With EAM (force field), we obtain for fcc Cu a Voigt–Reuss–Hill shear modulus of 47.88 GPa, a VRH Young's modulus of 128.9 GPa, a C11 of 171.3 GPa, a C12 of 124.0 GPa, a C44 of 76.50 GPa and a Poisson's ratio ν$_H$ in the Hill approximation of 0.346. When it is measured, the shear modulus is 48.3 GPa (293 K, isotropic aggregate), the Young's modulus is 124 GPa (fcc), the C11 is 168.4 GPa (single crystal, 300 K), the C12 is 122.1 GPa (single crystal, 298 K), the C44 is 75 GPa (single crystal, 300 K) and the Poisson's ratio is 0.36 (298 K).